First-principles data

ScZrRu<sub>2</sub>(1 1 0) surface (space group Fm-3m) | r2SCAN | surface energy 2.31 J/m²
Fe<sub>4</sub>CoZn<sub>4</sub> (space group I4/mmm) | r2SCAN | density 8.08 g/cm³ | cohesive energy 3.25 eV/atom | states at Fermi level 0.371 per eV per atom
PbMg(BO3)2 (space group R-3) | r2SCAN | density 5.71 g/cm³ | energy above competing phases -18 meV/atom | cohesive energy 5.64 eV/atom
Ca6MnN5 (space group P63/mcm) | r2SCAN | computed band gap 1.35 eV
ScHf<sub>8</sub>TiN<sub>12</sub> (space group P2/m) | r2SCAN | volume 12.3 Å³ per atom
lithium metagermanate (space group C2/c) | evGW0 | computed band gap 7.94 eV; vs experimental value: Li2GeO3 (Cmc21): optical gap = 6.0 eV
rock-salt MnO (space group Fm-3m), interstitial H | r2SCAN+U | binding energy of one added H atom -2.07 eV | volume that one added H atom takes up 8.9 Å³ | change of the cell's net moment with one H atom added 1 μB
niobium indium carbide (space group R-3m) | r2SCAN | formation energy -0.48 eV per atom